CaPbSn$_2$O$_6$ (P4/mmm)
functional: PBE
ΔH$_f$: -1.71 eV/atom

ordered InSe$_{0.5}$S$_{0.5}$ (P$\bar{6}$m2)
functional: SevenNet-0+D3(BJ) (machine-learned potential)
ΔH$_f$: -0.55 eV/atom

Hg$_5$S$_2$Se$_2$Te (I$\bar{4}$m2)
functional: SCAN
remark: doubtful: it includes the strain energy of another functional's geometry
ΔH$_f$: -0.16 eV/atom

Au$_3$Pd$_3$Sn$_2$ (Pm)
functional: TPSS
remark: doubtful: it includes the strain energy of another functional's geometry
ΔH$_f$: -0.30 eV/atom

CoPt$_3$GeSi$_3$ (Pm)
functional: r²SCAN
remark: doubtful: it includes the strain energy of another functional's geometry
ΔH$_f$: -0.58 eV/atom

GaAlO$_3$ (R3c)
functional: r2SCAN+D4
remark: doubtful: it includes the strain energy of another functional's geometry
ΔH$_f$: -2.78 eV/atom

Zr$_3$Ta$_3$Mo$_2$Si$_4$ (Amm2)
functional: r²SCAN
ΔH$_f$: -0.55 eV/atom

LiFe$_2$Tl (P6$_3$/mmc)
functional: SevenNet-l3i5 (machine-learned potential)
ΔH$_f$: 0.37 eV/atom

NiZn (R$\bar{3}$m), C2/m symmetry prior to optimization
functional: PBEsol
remark: doubtful: it includes the strain energy of another functional's geometry
ΔH$_f$: -0.14 eV/atom

ordered LuIn$_{1.5}$Al$_{1.5}$ (Pmm2)
functional: LDA
remark: doubtful: it includes the strain energy of another functional's geometry
ΔH$_f$: -0.38 eV/atom

Ag3Sb (P-6m2)
functional: PBE+D3(BJ)
remark: doubtful: it includes the strain energy of another functional's geometry
ΔH$_f$: 0.14 eV/atom
observed: Ag3Sb (Pmm2): formation enthalpy = 1.13 kJ/mol (powder, EMF of galvanic cells against temperature)

CuCdSi (Fmmm)
functional: AM05
remark: doubtful: it includes the strain energy of another functional's geometry
ΔH$_f$: 0.15 eV/atom

GaBNSb (P-6m2)
functional: PBE+D3(BJ)
ΔH$_f$: 0.62 eV/atom

TaInSe$_2$ (P$\bar{6}$m2)
functional: PBEsol
ΔH$_f$: -0.67 eV/atom

RuCoNiSi$_6$ (I4mm)
functional: rVV10
remark: doubtful: it includes the strain energy of another functional's geometry
ΔH$_f$: -0.24 eV/atom

Mg$_3$CdS$_3$Se (Amm2)
functional: PET-MAD-S 1.6 (machine-learned potential)
ΔH$_f$: -1.42 eV/atom

KScPb$_2$O$_6$ (Amm2)
functional: PBE
ΔH$_f$: -1.43 eV/atom

Ag$_3$Au$_3$Sn$_2$ (R3m)
functional: PBE
ΔH$_f$: -0.06 eV/atom

Ce2InO2 (I4/mmm)
functional: SevenNet-0 (machine-learned potential)
ΔH$_f$: -2.45 eV/atom

Sr2ZrNbO6 (P4/mmm), started as P4/mmm
functional: PBE
ΔH$_f$: -3.05 eV/atom

Cs$_3$Cl$_2$Br (P$\bar{6}$m2)
functional: PBE+D3(BJ)
ΔH$_f$: -2.26 eV/atom

Pb$_2$SiC (Cm)
functional: r²SCAN
ΔH$_f$: 0.64 eV/atom

RuAg (Cmmm)
functional: MACE-MPA-0 (machine-learned potential)
ΔH$_f$: 0.61 eV/atom

In$_2$GaAs$_3$ (I$\bar{4}$m2)
functional: revPBE+D3
ΔH$_f$: -0.30 eV/atom

orthorhombic perovskite lead zirconate (Pbam)
functional: LDA
remark: doubtful: it includes the strain energy of another functional's geometry
ΔH$_f$: -2.80 eV/atom

rubidium cadmium bromide (RbCdBr$_3$) (P6$_3$mc)
functional: WC
remark: doubtful: it includes the strain energy of another functional's geometry
ΔH$_f$: -1.34 eV/atom
observed: RbCdBr3 (Pnma): formation enthalpy = -727 kJ/mol (by solution calorimetry)

VSnS$_4$ (P2/m)
functional: PBE+D3(BJ)
ΔH$_f$: -0.64 eV/atom

hexagonal Ni2In (P63/mmc)
functional: PBEsol
ΔH$_f$: -0.06 eV/atom

AlCoPtNi (Pmmm)
functional: PET-OMat-S (machine-learned potential)
ΔH$_f$: -0.47 eV/atom

Sb2AlAs3 (I-4m2)
functional: MS2
ΔH$_f$: 0.10 eV/atom

Hf$_4$TiCN$_4$ (R3m)
functional: SevenNet-l3i5 (machine-learned potential)
ΔH$_f$: -1.64 eV/atom

Na2CrO4 (Cmcm)
functional: PBEsol
ΔH$_f$: -1.97 eV/atom
observed: formation enthalpy = -317.6 kcal/mol, or -1.967 eV/atom (298 K)